Calculated properties

Si₂GeSn in R3m, rhombohedral; DFT (PBEsol); volume per atom: 24.1 Å^3/atom
WSi₃C₄ in P-43m, cubic; DFT (PBE); volume per atom: 11.6 Å^3/atom
HfZrO4 in P21/m; DFT-LDA; volume per atom: 10.7 Å^3/atom
Sr₂SnBiP₂ in P4mm, tetragonal; MACE-MPA-0 (machine-learned potential); volume per atom: 30.2 Å^3/atom
δ-CsPbI₃ in Pnma, orthorhombic; DFT (PBEsol); volume per atom: 43.8 Å^3/atom; vs experiment: volume = 47.46 Å³/atom (295 K, diffraction)
Ba₂SnPbZr₄O₁₂ in Amm2, orthorhombic; MACE-MPA-0 (machine-learned potential); volume per atom: 15.3 Å^3/atom
Pd₂GaSb in Pmn2₁, orthorhombic; DFT (PBEsol); volume per atom: 17.4 Å^3/atom
Be₄Si₃GeAs₄P₄ in Cm, monoclinic; DFT (PBE); volume per atom: 18.4 Å^3/atom
hieratite (K₂SiF₆); PET-OMAD-S (machine-learned potential); volume per atom: 14.7 Å^3/atom; vs experiment: volume = 14.47 Å³/atom (diffraction)
zinc-blende AlSb; DFT (PBEsol); volume per atom: 29.3 Å^3/atom; vs experiment: volume = 28.86 Å³/atom (diffraction)
fluorite CdF₂; PET-MAD-S 1.6 (machine-learned potential); volume per atom: 13.0 Å^3/atom; vs experiment: volume = 13.03 Å³/atom (diffraction)
Mo₃CrN₄ in P-3m1, trigonal; DFT (PBEsol); volume per atom: 9.4 Å^3/atom
WCu in Cmme; SevenNet-l3i5 (machine-learned potential); volume per atom: 14.1 Å^3/atom
ScZr₃Si₄ in Imm2, orthorhombic; PET-OMAD-S (machine-learned potential); volume per atom: 17.3 Å^3/atom
Ge₃N₄ in I-43d, cubic; optB88-vdW; volume per atom: 11.8 Å^3/atom
Sn₄S₅Te₃ in R3m, rhombohedral; DFT (PBEsol); volume per atom: 26.7 Å^3/atom
Al₆AsPN₄ in Cm, monoclinic; MACE-MPA-0 (machine-learned potential); volume per atom: 13.5 Å^3/atom
GaAl₄P₅ in I-4m2, tetragonal; MACE-MPA-0+D3(BJ) (machine-learned potential); volume per atom: 20.2 Å^3/atom
Hf3ZrO8 in I-42m; MACE-MPA-0 (machine-learned potential); volume per atom: 11.4 Å^3/atom
tetradymite-type Bi₂SeTe₂; PBE+D3; volume per atom: 32.7 Å^3/atom
SiO2 in I-4; DFT (PBE); volume per atom: 16.5 Å^3/atom; vs experiment: SiO2 (P3221): volume = 12.56 Å³/atom (diffraction)
Na2In3SnPb2 in Pmmm; PET-OMat-S (machine-learned potential); volume per atom: 27.7 Å^3/atom
Bi₂Sb₄Se₆Te₃ in C2/m, monoclinic; PET-OMat-S+D3(BJ) (machine-learned potential); volume per atom: 28.8 Å^3/atom
Al₆N₃As₂P in P31m, trigonal; PET-OMAD-S (machine-learned potential); volume per atom: 15.6 Å^3/atom